{"compound": "K2 Mg2 O7 Si2", "space_group": "P-31m, #162", "method": "DFT (PBEsol)", "enthalpy of formation [eV/atom]": -2.6}
{"compound": "Al1 Ga3 Ge1 O8", "space_group": "Cm, #8", "method": "DD-r²SCANH", "calculated band gap [eV]": 6.2}
{"compound": "Ba1 Hf1 Te3", "space_group": "R-3c, #167", "method": "MACE-MPA-0 (machine-learned potential)", "enthalpy of formation [eV/atom]": -1.1}
{"compound": "Ca2Si", "space_group": "Fm-3m", "system": "+1.5% uniaxial strain along [001]", "method": "PET-MAD-S 1.6 (machine-learned potential)", "energy relative to the unstrained structure [meV per atom]": 1.844, "σ (uniaxial, tension positive) [GPa]": 1.298}
{"compound": "bismuthinite (bismuth trisulfide)", "space_group": "Pnma, #62", "method": "PET-OMAD-S+D3(BJ) (machine-learned potential)", "cell volume per atom [A^3/atom]": 23, "experiment": "volume 24.91 Å³/atom (diffraction)"}
{"compound": "Ba2 In1 Sb2 Tl1", "space_group": "Cm, #8", "method": "r2SCAN meta-GGA", "enthalpy of formation [eV/atom]": -0.8}
{"compound": "K1 Na1 Se1", "space_group": "P4/nmm, #129", "method": "DFT (PBEsol)", "polycrystalline shear modulus in the Voigt-Reuss-Hill approximation [GPa]": 12.26, "Young's modulus (Voigt–Reuss–Hill average) [GPa]": 31.01, "elastic stiffness constant C11 [GPa]": 41.56, "elastic stiffness constant C12 [GPa]": 6.24, "elastic stiffness constant C13 [GPa]": 16.27}
{"compound": "Cu1 In4 Rh1", "space_group": "I422, #97", "method": "r2SCAN meta-GGA", "bulk modulus K [GPa]": 88}
{"compound": "Ag1 Mg1 Sr2", "space_group": "Amm2, #38", "method": "BEEF-vdW", "calculated band gap [eV]": 0.0}
{"compound": "Ba2 La1 O6 Sb1", "space_group": "C2/m, #12", "system": "in the Ba2LaBiO6 lattice", "method": "r²SCAN+D3(BJ)-ATM", "remark": "without LO-TO splitting", "highest phonon wavenumber at q = 0 (without LO–TO splitting) [cm^-1]": 678}
{"compound": "Al5 P4 Sb1", "space_group": "I-4, #82", "method": "DFT-LDA", "remark": "doubtful", "CBM effective mass [m_e]": 0.32}
{"compound": "Co2 Cu2 In2 Ti1 Zr1", "space_group": "P-4m2, #115", "method": "MACE-MPA-0 (machine-learned potential)", "elastic stiffness constant C44 [GPa]": 58.42, "ν_VRH": 0.366, "longitudinal wave velocity of the polycrystalline aggregate [km s⁻¹]": 4.821, "polycrystalline shear wave velocity [km s⁻¹]": 2.215, "ΘD (elastic) [K]": 299.0}
{"compound": "Cu2 Hg1 S4 Si1", "space_group": "I-42m, #121", "method": "DFT-LDA", "enthalpy of formation [eV/atom]": -0.5}
{"compound": "Al1 C1 Gd3", "space_group": "Pm-3m, #221", "system": "biaxial ε∥ = -2.4%, (001) plane", "method": "PBEsol+U", "cell volume per atom [A^3/atom]": 23}
{"compound": "LiMg2AlO4", "space_group": "I-42m", "method": "r²SCAN+D3(BJ)-ATM", "calculated smallest direct gap [eV]": 5.142}
{"compound": "RuIr", "space_group": "P4/nmm", "system": "on the lattice of RuNi", "method": "HSE06 hybrid DFT", "density of electronic states g(E) within roughly 0.2 eV on either side of the Fermi level [states/eV per atom]": 0.621, "mean Fermi velocity ⟨vF⟩ [10⁵ m/s]": 8.728}